Computed values

Calculations on monoclinic Gd(OH)2Cl (P21/m) with HSE06 hybrid DFT yield a theoretical least direct gap of 6.16 eV and a theoretical band gap with spin-orbit coupling of 6.03 eV.

Calculations on the (11-20) surface of hexagonal In2Bi (P63/mmc) with r²SCAN+rVV10 yield a surface energy of 0.4 J/m².

Calculations on rhombohedral Sc4CS2 (R-3m) with r²SCAN+rVV10 yield a bulk modulus of 105 GPa.

Calculations on the (02-3) surface of triclinic Gd8Al7SbO24 (P-1) with r2SCAN meta-GGA yield a surface energy of 1.1 J/m².

Calculations on orthorhombic MgInCrS4 (Imma) with HSE06 hybrid DFT yield a theoretical band gap of 2.5 eV.

With HSE06 hybrid DFT, we obtain for magnesium scandium sulfide thiospinel a theoretical least direct gap of 2.63 eV. Measurements on it find a band gap of 3.0 eV (powder, 300 K, optical).

Calculations on trigonal Lu2CoGa3 (P-3m1) with r2SCAN meta-GGA yield a density of 9.51 g/cm³, an energy above competing phases of 15 meV/atom, a cohesive energy of 4.23 eV/atom and a states at Fermi level of 0.28 per eV per atom.

Calculations on koechlinite (Bi2MoO6) (pH: 7) with a Pourbaix diagram (r²SCAN, with tabulated energies of ions and oxides) yield a driving force to decompose in water at pH 7 and 1.23 V of 0.00 eV per atom, a share of its atoms other than O and H that dissolve or leave as gas at pH 7 and 1.23 V of 0.00 % and a volume of the solids with oxygen that it turns into at pH 7 and 1.23 V, over its own of 0.0.

With r2SCAN meta-GGA, we obtain for trigonal CaAg4MgS4 (P-3m1) a net magnetic moment of 0.0 μB per atom.

Calculations on orthorhombic Lu2ZrO5 (Cmcm) with G0W0 with spin-orbit coupling yield a theoretical band gap of 6.1 eV.

Calculations on orthorhombic Cu2CdSnTe2Se2 (Fmm2) with the study of doping limits (r²SCAN, against HSE06's band edges) yield a n-type doping limit below the conduction-band bottom of 0.04 eV and a p-type doping limit above the valence-band top of -0.04 eV.

With r2SCAN meta-GGA, we obtain for tetragonal NaAcS2 (I41/amd) a volume of 28 Å³ per atom.

With r2SCAN meta-GGA, we obtain for half-Heusler VCoSb a density of 7.84 g/cm³, an energy above competing phases of 53 meV/atom, a cohesive energy of 4.16 eV/atom and a states at Fermi level of 0.96 per eV per atom.

With r2SCAN meta-GGA, we obtain for the neutral Cu vacancy (V_Cu) in monoclinic KCu3S2 (C2/m) a change of the net moment by a vacancy of 0.00 μB.

Calculations on Mn substituting for Sn (Mn_Sn) in tetragonal ordered Mg0.5Zn0.5SnAs2 (I-4) with the study of a defect (r²SCAN+rVV10, against HSE06's band edges) yield a defect's formation energy in mid-gap, under the growth that favours it of 1.32 eV and a defect's formation energy in mid-gap on its cheapest site, under the growth that favours it of 1.31 eV.

With r2SCAN meta-GGA, we obtain for trigonal LiNi2S2 (P-3m1) a bulk modulus of 67 GPa.

Calculations on La2Y2O (P4/mmm) with r2SCAN meta-GGA yield an elongation of the equilibrium shape of 1.1, a flatness of the equilibrium shape of 1, a share of the equilibrium shape on its main form of face of 39 %, a mean surface energy of the equilibrium shape of 0.74 J/m², a formation energy of a 5 nm particle of -0.998 eV per atom and a sphericity of the equilibrium shape of 0.95.

Calculations on rhombohedral CaScGaO4 (R3m) with r2SCAN meta-GGA yield a net magnetic moment of 0.0 μB per atom.

Calculations on the (111) surface of tetragonal Sc2Au2Sn (P4/mbm) with r²SCAN+rVV10 yield a surface energy of 1.4 J/m².

With r²SCAN+rVV10, we obtain for orthorhombic Mg2CdTeSe2 (Cmc21) a formation energy of -1.1 eV per atom.

Calculations on an interstitial P atom (P_i) in hexagonal InAlO3 (P63/mmc) with the study of a defect (r²SCAN, against HSE06's band edges) yield a defect's formation energy in mid-gap, under the growth that favours it of 4.03 eV and an interstitial's formation energy in mid-gap, from its element of 2.64 eV.

Calculations on rhombohedral CsFe4As2 (R-3m) with r2SCAN meta-GGA (remark: the magnetic order is undecided) yield a largest atomic moment of 2.83 μB, a magnetisation of 0.93 T, a size of the spin polarisation at Fermi level of 4 % and a lead of parallel spins over the best other order of 0.0 meV per magnetic atom.

Calculations on the neutral Sc vacancy (V_Sc) in orthorhombic CaSc2O4 (calcium scandium oxide) (Pnma) with r2SCAN meta-GGA yield a change of the net moment by a vacancy of 1 μB.

Calculations on zeta-Ta4C3 (R-3m) with r2SCAN meta-GGA yield a shear modulus of 189 GPa and a Young's modulus of 469 GPa.